Cu6ZnGe (space group #187), (0001) in-plane biaxial strain of +1.6%, no out-of-plane cell relaxation / PBE / average DOS within approximately ±0.2 eV of the Fermi level: 0.319 states/eV per atom
ordered Bi2Te1.5Se1.5, 2D slab, biaxially strained in plane by +0.75% / HSE06@PBE / calculated direct band gap: 1.700 eV
Mg2ZnSe2S (space group Cmc21) / optB88-vdW (remark: doubtful: it includes the strain energy of another functional's geometry) / E_f: -1.22 eV atom⁻¹
Si2CGe (space group P-4m2), +2% biaxial strain in the (001) plane, other dimensions held / PET-OMAD-S (machine-learned potential) / lowest zone-center optical phonon frequency (negative if imaginary): 174.4 1/cm
LiAsBr4 (space group #166) / PET-MAD-S 1.6+D3(BJ) (machine-learned potential) (remark: without LO-TO splitting) / highest Γ-point phonon frequency: 266 1/cm
Mn5FeSn2 (space group #38), at 10 GPa / MACE-MPA-0 (machine-learned potential) / volume: 12.9 Å³ per atom
Ti3Pt2CuAl6 (space group #44) / PBE (remark: doubtful: it includes the strain energy of another functional's geometry) / E_f: -0.58 eV atom⁻¹
cubic zinc(II) selenide / MACE-MPA-0 (machine-learned potential) (remark: without LO-TO splitting) / highest Γ-point phonon frequency: 191 1/cm; vs observed: highest zone-centre phonon = 207 cm⁻¹ (zincblende, Raman scattering)
half-Heusler MgAuSn / PBE / mass per unit volume: 8.184 g/cc / average distance from each atom to its closest neighbor: 2.819 angstrom / unit-cell parameter a: 6.510 angstrom / average distance from the Au site to its 8 nearest neighbors: 2.819 angstrom; vs observed: a = 6.41 Å (diffraction)
MgCr4O8 (space group #216) / revPBE / magnetization M: 0.77 Bohr magnetons per atom
iron(II) chloride (FeCl2) (space group #225) / PBE (remark: not the ground state) / magnetization M: 1.33 Bohr magnetons per atom; vs observed: FeCl2 (R-3m): saturation moment per atom = 1.467 μB (single crystal, in a saturating field, 4.2 K, saturation magnetisation above the metamagnetic transition)
ZrNi4Zn (space group #216), biaxially strained by -0.8% in the (110) plane / PBEsol / average DOS within approximately ±0.2 eV of the Fermi level: 0.607 states/eV per atom / total energy per atom referenced to zero strain: 1.777 meV/atom / average in-plane stress (tensile positive): -2.671 GPa